{"formula": "Sc2FeO4", "sg": "I41/amd, tetragonal", "xc": "r2SCAN+U", "D_calc [g/cm^3]": 4.10, "formation energy with respect to competing phases [meV per atom]": 41}
{"formula": "PtCs3F", "sg": "R-3c, rhombohedral", "xc": "r2SCAN+rVV10", "total magnetic moment per atom [μB/atom]": 0.00}
{"formula": "α-cristobalite gallium phosphate", "experimental value": "volume = 13.89 Å³/atom (diffraction)", "xc": "r2SCAN", "average volume per atom [A^3/atom]": 14.0}
{"formula": "La2MnCrO6", "sg": "P21/c", "xc": "r2SCAN+U", "average volume per atom [A^3/atom]": 12.0}
{"formula": "Al2Mg2BaN4", "sg": "P4/m, tetragonal", "xc": "PBE", "shear modulus μ [GPa]": 79, "Young's modulus [GPa]": 194}
{"formula": "FeMnCsSe3", "sg": "C2/m, monoclinic", "xc": "r2SCAN+rVV10", "D_calc [g/cm^3]": 4.69, "cohesive energy per atom [eV atom⁻¹]": 3.82}
{"formula": "vanadium dioxide", "sg": "Pmn21, orthorhombic", "experimental value": "VO2 (monoclinic M1, P21/c): optical gap = 0.6 eV (insulating phase)", "xc": "r2SCANh", "r2SCANh band gap [eV]": 1.24}
{"formula": "manganese(II) iodide", "sg": "I-42d, tetragonal", "experimental value": "MnI2 (P-3m1): formation enthalpy = -59 kcal/mol (298 K)", "xc": "r2SCAN+U", "enthalpy of formation [eV atom⁻¹]": -0.83}
{"formula": "BaSr3Fe4O11", "sg": "Cmmm", "xc": "r2SCAN+U", "total magnetic moment per atom [μB/atom]": 0.00}
{"formula": "KCsTe", "sg": "Pnma, orthorhombic", "xc": "r2SCAN", "average volume per atom [A^3/atom]": 46.4}
{"formula": "KV3O5", "sg": "P-1", "xc": "r2SCAN+U", "enthalpy of formation [eV atom⁻¹]": -2.41}
{"formula": "Be2OsB3", "sg": "R3m, rhombohedral", "xc": "r2SCAN", "enthalpy of formation [eV atom⁻¹]": 0.11}
{"formula": "TaAl3B5", "sg": "P-3m1", "xc": "PBE", "average volume per atom [A^3/atom]": 10.3}
{"formula": "AuBaGe3", "sg": "I4mm, tetragonal", "xc": "PBE", "enthalpy of formation [eV atom⁻¹]": -0.47}
{"formula": "Cs2P4S11", "sg": "P1, triclinic", "xc": "HSE06", "calculated minimum direct energy gap [eV]": 2.48}
{"formula": "YKSiS4", "sg": "P21, monoclinic", "xc": "a fit to the RPA's screening (on r2SCAN's bands)", "screening wave vector [Å⁻¹]": 1.26}